FeAl$_2$O$_4$ (iron aluminate) (Fd$\bar{3}$m) by DFT (PBEsol) -> maximum atom-resolved spin moment 3.156 Bohr magnetons
V$_2$SrBaO$_7$ (Immm) by PBE+U -> maximum atom-resolved spin moment 0.000 Bohr magnetons
Fe$_2$Cs$_3$O$_4$ (Cmcm) by PBE+U -> maximum atom-resolved spin moment 3.720 Bohr magnetons
inverse Heusler AlCoMn$_2$, +0.8% biaxial strain in the (001) plane by PBE0 (remark: doubtful) -> maximum atom-resolved spin moment 3.738 Bohr magnetons
CoRh2O4 (Fd-3m), +1% biaxial strain in the (001) plane by mBJ -> maximum atom-resolved spin moment 2.748 Bohr magnetons; vs experimental value: CoRh2O4 (Fd-3m): ordered moment = 3.11 μB (for Co, at 4 K, by neutron diffraction, on a powder)
Mn$_3$Ge (P6$_3$/mmc) by DFT (PBE) -> maximum atom-resolved spin moment 1.582 Bohr magnetons; vs experimental value: ordered moment = 2.5 μB (for Mn, roughly, at 100 K, by neutron diffraction, on a powder)
ZnMnO$_2$ (Pmc2$_1$) by SCAN -> maximum atom-resolved spin moment 4.472 Bohr magnetons
Ba3V2Si4O14 (C2) by PBE+U -> maximum atom-resolved spin moment 2.000 Bohr magnetons
calcite-type cobalt carbonate by PBE+U -> maximum atom-resolved spin moment 2.766 Bohr magnetons
CuInSn2O6 (Pmm2) by HSE03 -> maximum atom-resolved spin moment 0.069 Bohr magnetons
Li2Mn3RhO8 (R-3m) by r2SCAN meta-GGA -> maximum atom-resolved spin moment 3.310 Bohr magnetons
NiMnZr (Amm2) by DFT (PBE) -> maximum atom-resolved spin moment 1.810 Bohr magnetons
Cs2LiMoF6 (Fm-3m) by DFT (PBEsol) -> maximum atom-resolved spin moment 2.500 Bohr magnetons
Mn2Cl3Br3, sheet by PBEsol+U -> maximum atom-resolved spin moment 4.049 Bohr magnetons
pyrochlore Mn$_2$Y$_2$O$_7$ by PBE+U -> maximum atom-resolved spin moment 3.200 Bohr magnetons
bracewellite (HCrO$_2$) by DFT-LDA -> maximum atom-resolved spin moment 2.808 Bohr magnetons, ΔE relative to Cmcm -26.24 meV/atom
NiAg$_5$F$_8$ (R$\bar{3}$m) by r2SCAN meta-GGA -> maximum atom-resolved spin moment 1.820 Bohr magnetons
BaCaMn2O6 (P-6m2) by r2SCAN meta-GGA -> maximum atom-resolved spin moment 2.831 Bohr magnetons
Ni$_3$Co$_6$Gd$_2$Mg (R3m) by PBE+U -> maximum atom-resolved spin moment 7.060 Bohr magnetons
CrVCl$_6$, 2D form, +1% uniaxial strain in its plane, at right angles to a shortest lattice vector by DFT (PBEsol) -> maximum atom-resolved spin moment 2.863 Bohr magnetons
Pb2HfRuO6 (P4/mmm) by HSE06 hybrid DFT -> maximum atom-resolved spin moment 1.175 Bohr magnetons
LaCoAl4 (Pmma) by DFT (PBE) -> maximum atom-resolved spin moment 0.000 Bohr magnetons
Re$_2$O$_4$Cl$_5$ (P1) by DFT (PBEsol) -> maximum atom-resolved spin moment 0.718 Bohr magnetons
AlMnGd$_2$O$_6$ (R$\bar{3}$), at 8 GPa by DFT (PBE) -> maximum atom-resolved spin moment 6.790 Bohr magnetons
rhombohedral NiLaO$_3$ by PBE+U -> maximum atom-resolved spin moment 1.430 Bohr magnetons
Cr$_4$AlCuS$_8$ (F$\bar{4}$3m), -1% biaxial strain in the (111) plane by DFT (PBE) -> maximum atom-resolved spin moment 2.892 Bohr magnetons, E$_{strained}$ − E$_{unstrained}$ 2.048 meV/atom, mean in-plane stress (negative in compression) -1.746 GPa; vs experimental value: unstrained Cr4AlCuS8 (F-43m): ordered moment = 2.2 μB (for Cr, 2 K, powder neutron diffraction)
Rb3Cr5O9 (P31m) by PBE+U -> maximum atom-resolved spin moment 3.110 Bohr magnetons
Sr3Ni2O5 (Immm), -1.2% biaxial strain in the (100) plane by PBE+U -> maximum atom-resolved spin moment 1.118 Bohr magnetons
Ag$_3$V$_2$Ti$_4$O$_{13}$ (C2/m) by PBE+U -> maximum atom-resolved spin moment 1.500 Bohr magnetons
In$_2$NiO$_4$ (C2) by r2SCAN meta-GGA -> maximum atom-resolved spin moment 1.650 Bohr magnetons
CoFe$_3$P$_4$O$_{16}$ (Pm) by PBE+U -> maximum atom-resolved spin moment 4.330 Bohr magnetons
CuMn$_3$Sr$_2$O$_6$ (Fmmm) by PBE+U -> maximum atom-resolved spin moment 3.360 Bohr magnetons